First-principles data

At the PBE level, intermetallic GaAl2 in C2/c (at a pressure of 12 GPa) shows a computed E_gap of 0.00 eV.

According to LDA, Nb2AsP in Imm2 (-1.5% biaxial strain in the (001) plane) has a computed E_gap of 0.00 eV.

At the r²SCAN+D3(BJ) level, Sb2SSeTe in R3m shows a computed E_gap of 0.62 eV.

At the r²SCAN+rVV10 level, C3Sn in R3m shows a computed E_gap of 0.00 eV.

According to HSE06@PBE, aluminum gallium phosphide (AlGa3P4) in Cm has a computed E_gap of 2.21 eV.

At the PBEsol level, zirconium iron germanide (Zr2Fe3Ge) in P6_3/mmc (moments aligned ferromagnetically) shows a computed E_gap of 0.00 eV.

At the PBE+D3(BJ) level, WSeTe in R3m shows a computed E_gap of 0.74 eV.

According to GW (G0W0@PBE), BaCaYNbO6 in F-43m has a computed E_gap of 4.42 eV.

At the HSE06 level, tungsten molybdenum selenide (WMoSe4) in P-6m2 ((0001)-plane biaxial strain: +2.4%, cell clamped out of plane) shows a computed E_gap of 1.16 eV. In experiments on Mo0.5W0.5Se2 (monolayer, P63/mmc), the optical gap is 1.57 eV (monolayer, 300 K, photoluminescence).

According to HSE06@PBE, lithium arsenide (Li3As) in P6_3/mmc (in the unit cell of Li3Sb) has a computed E_gap of 1.48 eV.

According to PBE, thallium lead tin iodide (Tl2PbSnI6) in P4/mmm has a computed E_gap of 0.77 eV.

At the r²SCAN level, tungsten molybdenum silicide (WMoSi4) in P2 (+4.5% strain applied along the [100] axis) (remark: doubtful: so small a gap may close between the k-points) shows a computed E_gap of 0.02 eV.

At the TPSS level, Ge3Si2C in Imm2 (+3% uniaxial strain along [001]) shows a computed E_gap of 0.00 eV.

At the SCAN level, GeSi2 in I-4m2 ((001)-plane biaxial strain: +1%, cell clamped out of plane) shows a computed E_gap of 0.71 eV.

At the PBE0 level, tantalum vanadium niobium oxide (Ta2VNbO10) in Amm2 (at a pressure of 10 GPa) shows a computed E_gap of 4.12 eV.

At the r²SCAN level, lead titanium tin oxide (Pb2TiSnO6) in P4/mmm shows a computed E_gap of 2.17 eV.

According to HSE06, Cs2GeCl3I3 in R3m (+1.5% strain applied along the [0001] axis) has a computed E_gap of 1.09 eV.

At the PBEsol level, TiHf2VO8 in P2 shows a computed E_gap of 0.00 eV.

At the SCAN level, TiWCN in R3m shows a computed E_gap of 0.00 eV.

According to LDA, Mg2Zn2SeTe3 in Fmm2 has a computed E_gap of 1.43 eV.

At the SCAN level, intermetallic Ta2WMo2 in Fmmm (+1.6% strain along [001], no Poisson relaxation) shows a computed E_gap of 0.00 eV.

According to HSE06@PBE, K3ClBr2 in P-6m2 (on the lattice of Tl3ClBr2) has a computed E_gap of 5.55 eV.

According to PBE+D3(BJ), RbLaAsCl in R3m (-0.5% isotropic strain within the (0001) plane) has a computed E_gap of 1.81 eV.

At the WC level, a two-dimensional structure of GeBi2Te4 (uniaxial Δa/a0 = -1%, with a the shortest lattice vector) shows a computed E_gap of 0.30 eV.